At the GGA-PBEsol level, CaZrSi₂ (Amm2) shows an electronic density of states at the Fermi level N(EF) of 0.473 states/eV per atom and an average Fermi velocity of 4.101 10⁵ m/s. At the GGA-PBEsol level, CaAg₂GeO₄ (I4̄2m) (remark: doubtful) shows a hole effective mass mh* harmonically averaged over directions of 2.987 mₑ. At the GGA-PBEsol level, GdZnPO (R3̄m) shows a computed Eg of 0.48 eV. According to GGA-PBEsol, MgCdNF (P3m1) ((0001) biaxial strain, ε = +1.5%) (remark: without LO-TO splitting) has a maximum zone-center phonon frequency (no LO-TO splitting) of 555 cm⁻¹. At the rigid-ion Morse (force field) level, MgZnO₂ (P6̄m2) (uniaxially strained by +0.8% along [0001]) shows a V/N of 11.1 Å³ per atom. According to PBE+U, K₆V₂O₇ (P2₁/c) has a heat of formation of -2.12 eV per atom. At the r²SCAN level, SnSiO₄ (Fmmm) (lattice parameters set to GeSiO₄ values) shows an average nearest-neighbor distance ⟨dNN⟩ of 1.645 angstrom and an average Sn-site bond length (4 nearest neighbors) of 1.833 angstrom. At the LDA level, FePtNi₂ (Pmmm) (+2.4% biaxial (001) strain at constant perpendicular cell length) shows an average DOS within approximately ±0.2 eV of the Fermi level of 1.232 states/eV per atom, an average Fermi velocity of 2.419 10⁵ m/s, a spin polarization P close to the Fermi level of -51.99 %, a highest spin moment of any atom of 2.738 Bohr magnetons, a strain-induced change in total energy of 21.37 meV atom⁻¹ and an average in-plane normal stress (+ tensile, − compressive) of 11.75 GPa. At the r²SCAN level, Zn₂SnGeO₆ (R3) ((0001) biaxial strain, ε = +1.5%) shows a V/N of 10.9 Å³ per atom. According to PET-OMat-S (machine-learned potential), Zn₃SSeTe (P3m1) ((0001) biaxial strain, ε = -1.5%) has a V/N of 23.9 Å³ per atom. According to revPBE, a sheet of Al3TeSeS has an ionization potential (IP) of 5.56 eV. According to GGA-PBEsol, SrRuO₃ (I4/mcm) ((001) biaxial strain, ε = +0.8%) has a lattice parameter a of 5.526 angstrom, a lattice parameter c of 7.861 angstrom, a mass density of 6.548 g/cm3, an average nearest-neighbor distance ⟨dNN⟩ of 2.087 angstrom, a shortest Sr–X distance (X in the first shell) of 2.535 angstrom and a longest Sr–neighbour distance in the first coordination sphere of 3.031 angstrom. As measured, unstrained SrRuO3 (orthorhombic perovskite, Pnma) has a density of 6518 kg/m³. At the LDA level, YSc₃AlN₅ (Cm) (remark: doubtful: it includes the strain energy of another functional's geometry) shows a heat of formation of -2.28 eV per atom. According to PET-OMat-S (machine-learned potential), AgCu₂Co (P6̄m2) has a polycrystalline shear modulus in the Voigt-Reuss-Hill approximation of 42.40 GPa, a Hill-averaged Young's modulus of 114.9 GPa, a stiffness matrix element C11 of 204.7 GPa, a stiffness matrix element C12 of 122.0 GPa, a stiffness matrix element C13 of 82.87 GPa and a stiffness matrix element C33 of 210.1 GPa. According to rev-vdW-DF2, HfC (P3m1) has a mass density of 11.18 g/cm3, an average nearest-neighbor distance ⟨dNN⟩ of 2.042 angstrom, a lattice parameter a of 3.198 angstrom, a lattice parameter c of 9.589 angstrom and a mean distance between the Hf site and its first-shell neighbors of 2.146 angstrom. When HfC (Fm-3m) is measured, the density is 12.6 g/cm³ (298 K). At the MACE-MPA-0 (machine-learned potential) level, Hf₃ZrO₈ (Amm2) (uniaxially strained by +2% along [001]) shows a V/N of 11.6 Å³ per atom. At the optB88-vdW level, La₃Pt₃Bi₄ (I4̄3d) shows a computed Eg of 0.00 eV. At the MACE-MPA-0+D3(BJ) (machine-learned potential) level, BaSrZr₂O₆ (Imm2) shows a heat of formation of -3.47 eV per atom. According to PET-OMAD-S (machine-learned potential), Ti₃TaSi₂Ge₂ (Pmmm) has a V/N of 15.2 Å³ per atom. At the SevenNet-l3i5 (machine-learned potential) level, Ni₇Ge₂Si₂ (P3m1) shows a polycrystalline shear modulus in the Voigt-Reuss-Hill approximation of 36.04 GPa, a Hill-averaged Young's modulus of 101.3 GPa, a stiffness matrix element C11 of 261.8 GPa, a stiffness matrix element C12 of 185.8 GPa, a stiffness matrix element C13 of 118.9 GPa and a stiffness matrix element C33 of 255.4 GPa. At the HSE level, In₂S₂Se (P3̄m1) shows a computed Eg of 0.00 eV. At the r²SCAN level, LuInN₂ (P4/mmm) (lattice parameters set to LaInN₂ values) shows an average DOS within approximately ±0.2 eV of the Fermi level of 0.154 states/eV per atom and an average Fermi velocity of 2.388 10⁵ m/s. At the SevenNet-0 (machine-learned potential) level, Li₆In₅Ga (P3m1) shows a V/N of 19.8 Å³ per atom. According to TPSS, Hf₃NbSe₈ (C2/m) has a computed Eg of 0.00 eV. According to PBE+D3(BJ), wurtzite ZnSe has a stiffness matrix element C33 of 122.8 GPa, a stiffness matrix element C44 of 21.97 GPa, an isotropic Poisson ratio (VRH) of 0.314, a longitudinal wave velocity of the polycrystalline aggregate of 4.338 km s⁻¹, an isotropic aggregate VS of 2.261 km s⁻¹ and a Debye temperature derived from elastic moduli of 265.3 K. In the lab, ZnSe (F-43m) shows a Poisson's ratio of 0.28 (polycrystal, CVD), a longitudinal speed of sound of 4.27 km/s (298 K), a transverse speed of sound of 2.46 km/s and a Debye temperature of 271 K (calorimetric, extrapolated to 0 K). At the optB86b-vdW level, ZrNbC₂ (R3̄m) shows an average DOS within approximately ±0.2 eV of the Fermi level of 0.332 states/eV per atom and an average Fermi velocity of 6.031 10⁵ m/s. At the Stillinger-Weber (force field) level, CdZnHg₂Te₄ (P4̄2m) (uniaxially strained by +3% along [001]) shows a V/N of 32.6 Å³ per atom. At the MACE-MPA-0 (machine-learned potential) level, NiZn₂Te₃ (Imm2) (remark: without LO-TO splitting) shows a maximum zone-center phonon frequency (no LO-TO splitting) of 207 cm⁻¹. At the GGA-PBEsol level, AuCo₂Sn (P6̄m2) (ferromagnetic) shows an average DOS within approximately ±0.4 eV of the Fermi level of 1.124 states/eV per atom, a spin polarization P close to the Fermi level of -57.86 % and a highest spin moment of any atom of 1.215 Bohr magnetons. At the GGA-PBEsol level, xenotime-type LuPO₄ shows a mass density of 6.524 g/cm3, an average nearest-neighbor distance ⟨dNN⟩ of 1.665 angstrom, a lattice parameter a of 6.796 angstrom, a lattice parameter c of 5.952 angstrom and a shortest distance between lutetium and a neighbouring atom of 2.253 angstrom. As measured, it has a density of 6.53 g/cm³ and a = 6.79, c = 5.956 Å (298 K, diffraction). At the PET-OMat-S (machine-learned potential) level, GaVC2 (P3m1) shows a polycrystalline shear modulus in the Voigt-Reuss-Hill approximation of 51.76 GPa, a Hill-averaged Young's modulus of 139.8 GPa, a stiffness matrix element C11 of 255.7 GPa, a stiffness matrix element C12 of 142.4 GPa, a stiffness matrix element C13 of 98.77 GPa and a stiffness matrix element C33 of 222.4 GPa. According to PBEsol+D3, Ga2Al3P3As2 (R3m) (+1.5% biaxial strain in the (0001) plane) has an effective mass of electrons of 0.12 mₑ.